Simulation summary

| Crystal | Symmetry | System | Theory | Remark | Heat of formation [eV per atom] | measured |
|---|---|---|---|---|---|---|
| Rh8CuNi | P4/nmm | 2 + 2 superlattice | r²SCAN | - | 0.0 | - |
| Zr2Fe7 | C2/m | - | mBEEF | doubtful: it includes the strain energy of another functional's geometry | -0.1 | - |
| rock-salt ZnTe | - | - | GGA-PBEsol | - | -0.2 | ZnTe (F-43m): formation enthalpy -119 kJ/mol (at 298 K) |
| TiCu3 | Pmmn | - | r²SCAN | - | -0.1 | - |
| Nb2C | P-3m1 | - | MS-B86bl | doubtful: it includes the strain energy of another functional's geometry | -0.5 | Nb2C (phase not stated): formation enthalpy -45.4 kcal/mol (298 K) |
| Zr4CuP | P4/mcc | - | PET-OMat-S (machine-learned potential) | - | -0.6 | - |
| Co2TiSi2 | I4/mmm | - | PET-OMat-S (machine-learned potential) | - | -0.6 | - |
| Y4AlGaSn4 | Pmmn | 2 + 2 superlattice | PET-OMat-S (machine-learned potential) | - | -0.6 | - |
| BGe2As | I-42d | - | GGA-PBEsol | - | 0.1 | - |
| PtRhIn4 | Pmmn | 2 + 2 superlattice | MS0 | doubtful: it includes the strain energy of another functional's geometry | -0.5 | - |
| Nb5Cr | Cmmm | - | optPBE-vdW | doubtful: it includes the strain energy of another functional's geometry | 0.1 | - |
| Co4Ni4N | I4/mmm | 1 + 1 superlattice | r²SCAN | doubtful: it includes the strain energy of another functional's geometry | 0.1 | - |